Simulation summary

Be$_{2}$Hg$_{3}$Zn$_{3}$S$_{8}$ in P3m1, #156 by PET-OMAD-S (machine-learned potential) (remark: without LO-TO splitting) → highest zone-center phonon frequency 613 cm-1
GaAl$_{3}$As$_{4}$ in Amm2, #38, +2.4% equibiaxial strain in (100) by GGA-PBEsol → volume 23.7 Å³/atom
Ba$_{3}$Ti$_{2}$SnO$_{9}$ in Pmm2, #25 by MACE-MPA-0+D3(BJ) (machine-learned potential) → formation energy -3.02 eV/atom
SiGeSeS$_{3}$ in P1, #1 by optB86b-vdW (remark: doubtful) → hole mass (harmonic mean over directions) 1.202 m_e
HfNBr, sheet by LDA → ionization energy 6.32 eV
zinc-blende AlAs in F-43m, +1.5% uniaxial strain along [001] by r²SCAN → volume 23.0 Å³/atom; vs observed: unstrained AlAs (F-43m): volume = 22.67 Å³/atom (diffraction)
AuAgHg$_{2}$ in Pmm2, #25, -2.25% equibiaxial strain in (001) by PET-OMAD-S (machine-learned potential) → energy relative to the unstrained cell 3.861 meV/atom, mean in-plane stress, positive in tension -1.487 GPa
AuGa$_{2}$ in Fm$\bar{3}$m, #225 by WC → volume 19.0 Å³/atom; vs observed: volume = 18.57 Å³/atom (diffraction)
Hf$_{3}$N$_{4}$ in I$\bar{4}$3d, #220 by PBE0 → calculated band gap 3.61 eV; vs observed: Hf3N4 (cubic Th3P4 type, I-43d): band gap = 1.8 eV (nearly direct; spectroscopy combined with theory, soft X-ray spectroscopy)
Ru$_{5}$Ni$_{3}$ in Pmm2, #25 by PET-OMat-S (machine-learned potential) → shear modulus (Hill average) 119.5 GPa, Young's modulus (Hill average) 310.3 GPa
Ba2ZrPbO6 in P4/mmm by GGA-PBEsol (remark: doubtful: it includes the strain energy of another functional's geometry) → formation energy -2.59 eV/atom
TiGeSi$_{2}$O$_{8}$ in P3m1, #156 by GGA-PBEsol (remark: doubtful) → hole mass (harmonic mean over directions) 1.912 m_e
KLaPbNbO$_{6}$ in F$\bar{4}$3m, #216, pressurized to 2.5 GPa by r²SCAN (remark: doubtful: the average over energy may be far from the value at the Fermi level itself, and can even change the other way) → density of states within about 0.2 eV of the Fermi level 0.182 states/eV per atom
15R-ZnS by PBE+D3 → energy relative to the P63mc (form 1) structure -0.32 meV/atom
W$_{4}$S$_{3}$Se$_{5}$ in P3m1, #156, P3m1 configuration, 30% heteroatomic pairs by HSEsol → calculated band gap 1.17 eV
LaHO$_{2}$ in P2$_{1}$/m, #11 by r²SCAN → calculated band gap 4.39 eV